Simulation summary

formula, symmetry, case, measured, method, remark, static dielectric constant
RbNaGeF6, "P312, trigonal", -, -, PBEsol, -, 5
SrH2F4, "Fddd, orthorhombic", -, -, PBEsol, -, 7
anti-CdCl2-type Cs2O, -, "+3% biaxial strain parallel to (0001), zero out-of-plane strain", -, PBEsol, -, 12
MgBeZn2S4, I-42m, -, -, PBEsol, -, 8
BaAl2TiO6, "R-3, rhombohedral", -, -, PBEsol, -, 18
Li3PSe4, "I-42m, tetragonal", -, -, PBEsol, -, 8
RbMgNaTe2, I-4m2, -, -, PBEsol, -, 12
RbAg2PS4, "I-42m, tetragonal", keeping the KAg2PS4 lattice, -, PBEsol, -, 10
weberite-type La3NbO7, "Pnma, orthorhombic", ε_biax = -2.4% in the (100) plane, -, r2SCAN, -, 41
powellite (CaMoO4), -, ε_biax = -1% in the (001) plane, "unstrained CaMoO4 (I41/a): static permittivity 9.5 (ceramic, microwave frequency, sintered with Y2O3-Li2O aid)", PBEsol, -, 12
α-Li3N, -, ε_biax = -1% in the (0001) plane, "unstrained Li3N (P6/mmm): static permittivity 6 (along c, infrared reflectivity)", AM05, doubtful, 11
Li6UO6, "R-3m, rhombohedral", -, -, r²SCAN+D4, -, 7
α-cristobalite SiO2, P41212, -, "static permittivity 3.81 (cristobalite, ceramic, microwave frequency)", PBEsol, -, 4
rhombohedral UCdO4, -, ε_biax = +3% in the (0001) plane, -, r2SCAN, -, 23
36H-SiC, -, ε_biax = -0.5% in the (0001) plane, "unstrained SiC (hexagonal, P63mc): static permittivity 10 (300 K)", PBEsol, -, 11
ordered ZnS0.25Se0.5Te0.25, "P-4m2, tetragonal", -, -, PBEsol, doubtful, 11